1. beta-brass (CuZn): r2SCAN+rVV10 binding energy per atom relative to free atoms 3.02 eV/atom
2. Tl4Ta2S11 (space group P-1), on the r2SCAN+rVV10 structure: LC-ωPBE theoretical E_gap 6.74 eV
3. TlTaS₃ (thallium tantalum sulfide) (space group Pnma): r2SCANh formation energy from the elements -0.98 eV/atom
4. tremolite Ca₂Mg₅Si₈O₂₂(OH)₂: HSE06+D3 cell parameter a 9.743 Å, length of lattice vector b 17.914 Å, unit-cell edge length c 5.242 Å, beta 104.90 degrees
5. DyVO₄ (dysprosium orthovanadate) (space group I4₁/amd): HSE06 hybrid DFT (remark: 4f levels left out) theoretical smallest valence-to-conduction band separation at the same k-point 4.59 eV [experimental value: band gap 3.72 eV (powder, diffuse reflectance)]
6. LuCo3 (space group R-3m): MS2 cell parameter a 4.870 Å, unit-cell edge length c 23.830 Å [experimental value: a = 4.955, c = 24.101 Å (PuNi3 type, X-ray diffraction)]
7. δ-CsPbI3 (space group Pnma): r2SCAN meta-GGA cell parameter a 10.669 Å, length of lattice vector b 4.847 Å, unit-cell edge length c 18.017 Å [experimental value: a = 8.864, b = 12.484, c = 8.578 Å (295 K, diffraction, on the paper's own axes)]
8. orthorhombic BaZn₂As₂: r2SCANh mean atomic volume 23.1 A^3/atom [experimental value: volume 23.19 Å³/atom (diffraction)]
9. rock-salt MnO (space group Fm-3m), on the r2SCAN+U structure: B3LYP theoretical E_gap 3.33 eV [experimental value: band gap 4.1 eV (powder, O K-edge x-ray emission and absorption)]
10. Tl₃AsS₄ fangite: r2SCAN+D4 formation energy from the elements -0.40 eV/atom
11. LiSn2As2 (space group R-3m): LAK cell parameter a 4.077 Å, unit-cell edge length c 27.154 Å
12. monazite lanthanum(III) phosphate: HSE06 hybrid DFT theoretical E_gap 7.49 eV [experimental value: optical gap 8.0 eV (host exciton creation energy near 10 K)]
13. tetragonal thallium monosulfide (space group I4/mcm): BLYP formation energy from the elements -0.23 eV/atom [experimental value: formation enthalpy -52.72 kJ/mol (298 K)]
14. α-Sn (space group Fd-3m): DFT-LDA (remark: without LO-TO splitting) highest-frequency Γ mode without LO–TO splitting 185 cm⁻¹ [experimental value: Sn (diamond cubic (alpha-Sn), Fd-3m): highest zone-centre phonon 198 cm⁻¹ (film, 300 K, Raman spectroscopy)]
15. orthorhombic Ruddlesden–Popper La-4310 (space group Cmce): vdW-DF3-opt2 cell parameter a 5.386 Å, length of lattice vector b 27.691 Å, unit-cell edge length c 5.453 Å [experimental value: a = 5.413, b = 27.96, c = 5.462 Å (diffraction, on the paper's own axes)]
16. ilmenite-type cobalt titanium trioxide: r2SCAN meta-GGA formation energy from the elements -2.46 eV/atom [experimental value: formation enthalpy -1207.5 kJ/mol (trigonal, 298 K)]
17. chalcopyrite-type zinc tin diphosphide: RPBE mean atomic volume 23.9 A^3/atom
18. Ag2In2GeSe6 (space group Cc): BLYP formation energy from the elements -0.39 eV/atom
19. CrB (space group Cmcm): AM05 magnetization M 0.00 μB per atom
20. Heusler Ni2HfAl (space group Fm-3m): PBE0 mean atomic volume 13.9 A^3/atom
21. FeB-type manganese monoboride: optB86b-vdW mean atomic volume 8.3 A^3/atom [experimental value: volume 8.58 Å³/atom (diffraction)]
22. theta-Fe₄Al₁₃ (space group C2/m): LAK spin moment at the Fe site 1.91 μB
23. Bi₂Fe₄O₉ (bismuth iron oxide) (space group Pbam): HSE06+D3 (remark: D3 may have made this false) cell parameter a 7.934 Å, length of lattice vector b 8.381 Å, unit-cell edge length c 5.981 Å [experimental value: a = 7.975, b = 8.441, c = 6.004 Å (orthorhombic Pbam, 200 K, neutron powder diffraction, on the paper's own axes)]
24. BaLa₂In₂S₇ (barium lanthanum indium sulfide) (space group Pbam): BEEF-vdW cell parameter a 11.785 Å, length of lattice vector b 12.600 Å, unit-cell edge length c 4.108 Å
25. Pt2B (space group P63/mmc): AM05 magnetization M 0.00 μB per atom
26. Rh-Pb compound RhPb (space group P6/mmm): PET-OMat (a learned potential that was trained on PBE), at its own relaxed structure and not DFT's mean atomic volume 21.6 A^3/atom [experimental value: volume 20.61 Å³/atom (diffraction)]
27. euclase (BeAlSiO₄(OH)): HSE06 hybrid DFT B_0 157 GPa [experimental value: bulk modulus 159 GPa (euclase, single crystal, isothermal, pressure derivative assumed 4, static compression)]
28. C40 tantalum disilicide (space group P6₄22): PBE0 formation energy from the elements -0.55 eV/atom [experimental value: formation enthalpy -116.8 kJ/mol]
29. PbCrO4 (space group P21/c): vdW-DF2 mean atomic volume 16.1 A^3/atom [experimental value: volume 14.67 Å³/atom (diffraction)]
30. Ag6Mo10O33 (space group P-1): r2SCANh (remark: of the electrons alone, at long wavelengths) n 2.13, birefringence Δn 0.151
31. LiBa₄Ga₅Se₁₂ (lithium barium gallium selenide) (space group P-42₁c): r2SCAN0 cell parameter a 13.675 Å, unit-cell edge length c 6.539 Å [experimental value: a = 13.591, c = 6.515 Å (93 K, diffraction)]
32. YbAgGe (ytterbium silver germanide) (space group P-62m): RPBE B_0 58 GPa